Calculated properties

| compound | space group | system | measured | functional | remark | result |
|---|---|---|---|---|---|---|
| Au₂Zr | I4/mmm | using the TiAu₂ cell parameters | - | PBEsol | - | calculated E_gap 0.00 eV |
| ScGe₂TaO₆ | Fm3̄m | - | - | PBE | doubtful | hole eff. mass (directional harmonic avg.) 1.633 m_e |
| HfSi₃C₂Ge₂ | P3m1 | - | - | PET-OMat-S (machine-learned potential) | - | min. optical phonon freq. at Γ (imag. as negative) 58.95 1/cm |
| InS | - | sheet | - | rSCAN | - | CBM effective mass 0.38 m_e |
| FeSbS4 | Cm | +4.5% shear strain between [010] and [001] | - | PBE+D3(BJ) | - | D(E) averaged from about 0.4 eV below to about 0.4 eV above EF 0.751 states/eV per atom; max. atomic spin moment ms 1.858 Bohr magnetons; total energy per atom referenced to zero strain 0.829 meV/atom; shear stress 0.256 GPa |
| MgBaOTe | R3m | - | - | SevenNet-l3i5+D3(BJ) (machine-learned potential) | - | min. optical phonon freq. at Γ (imag. as negative) -107.1 1/cm |
| AlGa₃In₂N₆ | P3m1 | - | - | PET-OMAD-S (machine-learned potential) | - | Hill-averaged shear modulus GH 76.50 GPa; Young's modulus E in the Hill approximation 198.0 GPa; elastic constant C11 263.9 GPa; elastic constant C12 110.0 GPa; elastic constant C13 93.31 GPa; elastic constant C33 323.1 GPa |
| SnPbS₂ | R3̄m | using the PbSnSe₂ cell parameters | unstrained SnPbS2 (Pnma): optical gap = 1.05 eV | AM05 | - | calculated E_gap 0.16 eV |
| Pb₆S₃Se₂Te | P4/mmm | external pressure of 2 GPa | - | PBEsol | - | relative volume change -3.366 % |
| Ga₂Sc₂YN₅ | R3m | using the YSc₂In₂N₅ cell parameters | - | LDA | - | calculated E_gap 1.01 eV |
| NaBr | Fm3̄m | using the AgBr cell parameters | - | r2SCAN+D3(BJ) | - | hole eff. mass (directional harmonic avg.) 0.943 m_e |
| Zn₃PSb | Pmm2 | (001)-plane biaxial strain: -2.4% | - | PBEsol | - | lattice parameter a 3.856 Å; b-axis length 4.069 Å; c-axis length 6.399 Å; D_calc 5.771 g/cm^3; average distance from each atom to its closest neighbor 2.471 Å; shortest Sb–X distance (X in the first shell) 2.642 Å |
| WMoSe2Te2 | P3m1 | +1.5% biaxial strain in the (0001) plane | - | r2SCAN+rVV10 | - | min. optical phonon freq. at Γ (imag. as negative) 14.79 1/cm |
| HgMoCs₂F₆ | Fm3̄m | - | - | r2SCAN | - | max. atomic spin moment ms 1.122 Bohr magnetons |
| ReMoTe₄ | P6̄m2 | - | - | LDA | - | D(E) averaged from about 0.2 eV below to about 0.2 eV above EF 0.668 states/eV per atom; spin polarization around the Fermi energy 6.06 %; max. atomic spin moment ms 0.145 Bohr magnetons |
| WTaGe₂Si₂ | C2/m | (010)-plane biaxial strain: +2% | - | PET-MAD-S 1.6 (machine-learned potential) | - | total energy per atom referenced to zero strain 12.52 meV/atom; average of the two in-plane principal stresses (tension taken as positive) 6.729 GPa |
| HgCd₂Te₃ | I4̄m2 | - | - | PET-OMat-S+D3(BJ) (machine-learned potential) | - | average volume per atom 34.9 Å3/atom |
| high quartz (SiO₂) | - | - | volume = 13.23 Å³/atom (diffraction) | PBE | - | average volume per atom 14.0 Å3/atom |
| MgTaScAs | Pmmn | - | - | r2SCAN | - | average volume per atom 20.7 Å3/atom |
| TaCs₃O₈ | I4̄2m | (110)-plane biaxial strain: -1.5% | - | LDA | - | average volume per atom 16.9 Å3/atom |
| Nb₃ZrO₈ | Cmmm | - | - | MACE-MPA-0 (machine-learned potential) | - | min. optical phonon freq. at Γ (imag. as negative) 80.57 1/cm |
| Na₂Sb₂Ni₂O₇ | C2/m | - | - | r2SCAN | - | max. atomic spin moment ms 1.860 Bohr magnetons |
| Ga7As3Sb4 | Cm | - | - | PBEsol | - | average volume per atom 25.9 Å3/atom |
| BiAuS₂ | P6̄m2 | - | - | HSE06 | - | calculated E_gap 1.35 eV |
| CuGaW2O8 | P2 | -3% uniaxial strain along [100] | - | PET-OMat-S (machine-learned potential) | - | total energy per atom referenced to zero strain 4.849 meV/atom; uniaxial stress σ (positive in tension) -4.584 GPa |
| GeSi₂O₆ | C222 | +1.5% [010] uniaxial strain | - | HSEsol | - | calculated E_gap 6.11 eV |
| double perovskite NbInBa₂O₆ | - | - | - | PBEsol | without LO-TO splitting | ω_max(Γ) 795 1/cm |
| GeC | P-6m2 | - | - | r2SCAN | doubtful: it includes the strain energy of another functional's geometry | heat of formation 1.64 eV per atom |
| AlB₅N₆ | R32 | - | - | LDA | - | hole eff. mass (directional harmonic avg.) 0.974 m_e |
| Zn₅CdO₆ | Cm | - | - | revPBE+D3(BJ) | - | calculated E_gap 0.50 eV |
| Sn₂GeSiO₈ | Pmmm | - | - | MACE-MPA-0 (machine-learned potential) | - | Hill-averaged shear modulus GH 103.5 GPa; Young's modulus E in the Hill approximation 264.7 GPa |
| GeMnO₃ | R3̄ | - | GeMnO3 (orthopyroxene (enstatite type), Pbca): ordered moment = 4.04 μB (for Mn, 4.2 K, second Mn sublattice, neutron diffraction) | rev-vdW-DF2 | - | max. atomic spin moment ms 2.674 Bohr magnetons |